First-principles data

monoclinic SnGeSe$_3$ in P2$_1$/c, No. 14
functional: rVV10
ΔE$_f$: -0.3 eV/atom

CuAsS in P-3m1
functional: DFT (LDA)
ΔE$_f$: -0.2 eV/atom
expt.: CuAsS (Pnma): formation enthalpy = -64.11 kJ/mol (298 K, EMF with Cu+ solid electrolyte)

tetragonal Sc$_2$RuPd in P4/mmm, No. 123
functional: DFT-PBEsol
ΔE$_f$: -0.8 eV/atom

ScZr5 in P-62m
functional: PET-OMAD-S (machine-learned potential)
ΔE$_f$: 0.0 eV/atom